Benchmark for EuOBr (P4/nmm)

Density: calculated: rev-vdW-DF2 6.771 g/cm³; r2SCAN 6.35 g/cm³; r2SCAN+rVV10 6.71 g/cm³; PBEsol 6.745 g/cm³; PBE 5.77 g/cm³ | expt.: 6.67 g/cm³
Volume: calculated: PBE 23.77 Å³/atom; r2SCAN 21.61 Å³/atom; MACE-MPA-0 (machine-learned potential) 23.19 Å³/atom; PBEsol 20.2 Å³/atom; rev-vdW-DF2 20.26 Å³/atom; r2SCAN+rVV10 20.45 Å³/atom; r2SCAN+D3(BJ) 20.54 Å³/atom | expt.: 20.57 Å³/atom (diffraction)
Lattice constant c: calculated: rev-vdW-DF2 7.844 Å; PBEsol 8.022 Å | expt.: 7.973 Å; 8.015 Å (PbFCl type)